DFT (r2SCAN) predicts that HgTe [F-43m] has a lattice constant a of 6.580 Å. Measurements on it find a = 6.42 Å.

hybrid DFT (HSE06) predicts that Li5C9PO10 [Cm] (far pair) has a lattice constant a of 12.75 Å, a lattice constant b of 9.542 Å, a lattice constant c of 9.809 Å and a shortest distance between the two P atoms of 2.205 Å.

DFT (r2SCAN) gives FePt2Pd2Ni3 [P2/m] a lattice constant a of 4.690 Å, a lattice constant b of 2.705 Å, a lattice constant c of 8.575 Å, a density of 12.95 g/cm³, a mean distance to the nearest neighbour of 2.613 Å and a β of the conventional cell of 100.2 °.

r2SCAN+rVV10 gives substitutional hafnium on the lead site in β-lead(II) oxide [Pbcm] (1 out of 16) a lattice constant a of 5.901 Å, a lattice constant b of 5.647 Å, a lattice constant c of 4.622 Å, a mean distance from the doped site to its 4 nearest neighbours of 2.034 Å and a change in volume per atom of -0.443 %.

DFT (PBEsol) gives iron(II) fluoride [Pbcn] (remark: not the ground state) a lattice constant a of 4.938 Å, a lattice constant b of 5.736 Å, a lattice constant c of 4.880 Å, a density of 4.509 g/cm³, a mean distance to the nearest neighbour of 2.032 Å and a shortest distance between two atoms of 2.032 Å. Measurements on FeF2 (rutile, P42/mnm) find a density of 4.28 g/cm³.

DFT (r2SCAN) gives substitutional cadmium on the gallium site in AuCu₂GaTe₄ [I-42m] (1 out of 4) a lattice constant a of 6.055 Å, a lattice constant c of 12.03 Å, a mean distance from the doped site to its 4 nearest neighbours of 2.806 Å and a change in volume per atom of 1.032 %.

DFT (r2SCAN) gives Ga substituting for Zn (next to 4 Se) in HgZnSeTe [P-4m2] (1 in 8) a lattice constant a of 4.346 Å, a lattice constant c of 12.35 Å, a mean distance from the doped site to its 4 nearest neighbours of 2.537 Å and a change in volume per atom of 1.235 %.

DFT (r2SCAN) predicts that ordered Ga₀.₄Al₀.₆P [C2] has a lattice constant a of 12.22 Å, a lattice constant b of 5.464 Å and a lattice constant c of 8.639 Å.

DFT (r2SCAN) predicts that substitutional silicon on the phosphorus site (site 2 of 3) in Ga₇N₄P₃ [R3m] (doped with 16.7% silicon) has a lattice constant a of 3.446 Å, a lattice constant c of 60.70 Å, a mean distance from the doped site to its 4 nearest neighbours of 2.361 Å and a change in volume per atom of -0.111 %.

DFT (r2SCAN) gives Na₂ThF₆ [P-31m] a lattice constant a of 5.564 Å and a lattice constant c of 5.202 Å.

DFT (r2SCAN) gives substitutional gold on the palladium site (next to 1 In, 6 Pd and 7 Ti) in Ti₂Pd₃In [P-3m1] (1 out of 18) a lattice constant a of 4.505 Å, a lattice constant c of 11.18 Å, a mean distance from the doped site to its 14 nearest neighbours of 2.933 Å and a change in volume per atom of 0.458 %.

DFT (r2SCAN) gives scandium monoxide [R-3m] a lattice constant a of 3.292 Å, a lattice constant c of 18.18 Å, a density of 3.559 g/cm³, a mean distance to the nearest neighbour of 2.061 Å and a shortest distance between two atoms of 2.032 Å.

DFT (PBEsol) gives a (001)-oriented slab of MoPt₂ (~12 Å thick) a lattice constant a of 2.746 Å, a lattice constant b of 3.932 Å, a mean distance to the nearest neighbour of 2.696 Å and a height between the outermost atoms of 10.83 Å.

r2SCAN+D3(BJ) predicts that Pt5Se6Te4 [P-3m1] has a lattice constant a of 3.870 Å and a lattice constant c of 25.69 Å.

DFT (r2SCAN) predicts that Ag₅Al [P4/mmm] has a lattice constant a of 2.913 Å and a lattice constant c of 11.96 Å.

DFT (r2SCAN) gives Y substituting for La in a sheet of LaFI2 (1 in 9) a lattice constant a of 4.284 Å, a height between the outermost atoms of 4.459 Å, a mean distance from the doped site to its 3 nearest neighbours of 2.358 Å and a change in area per atom of -1.089 %.

DFT (r2SCAN) gives substitutional vanadium on the hafnium site in NaBiHf₂O₆ [C2/m] (1 out of 6) a lattice constant a of 11.09 Å, a lattice constant b of 5.653 Å, a lattice constant c of 5.629 Å, a mean distance from the doped site to its 5 nearest neighbours of 1.911 Å and a change in volume per atom of -1.478 %.

DFT (PBEsol) gives Bi substituting for Ag in Co2AgS4 [I41/amd] (1 in 4) a lattice constant a of 6.860 Å, a lattice constant c of 9.740 Å, a mean distance from the doped site to its 4 nearest neighbours of 2.575 Å and a change in volume per atom of 3.830 %.

hybrid DFT (HSE06) gives Se substituting for I in H6AlO4I [C2/c] (1 in 4) a lattice constant a of 9.483 Å, a lattice constant b of 13.65 Å, a lattice constant c of 5.212 Å, a mean distance from the doped site to its 6 nearest neighbours of 2.564 Å and a change in volume per atom of -2.834 %.

DFT (r2SCAN) gives L21 YPd₂Sn a lattice constant a of 6.752 Å, a density of 9.075 g/cm³, a mean distance to the nearest neighbour of 2.924 Å and a shortest distance between two atoms of 2.924 Å. In experiments on YPd2Sn (Fm-3m), a = 6.719 Å (diffraction).

DFT (r2SCAN) gives Y2AuP2O [C2/m] a lattice constant a of 14.85 Å, a lattice constant b of 4.118 Å and a lattice constant c of 9.528 Å.

DFT (r2SCAN) gives SrAu₂Cu [R-3m] a lattice constant a of 4.453 Å and a lattice constant c of 15.84 Å.

DFT (r2SCAN) gives InAl4AsSb4 [R3m] a lattice constant a of 4.352 Å and a lattice constant c of 53.37 Å.

DFT (PBEsol) gives Ti₃InN [R-3m] a lattice constant a of 5.887 Å and a lattice constant c of 7.141 Å.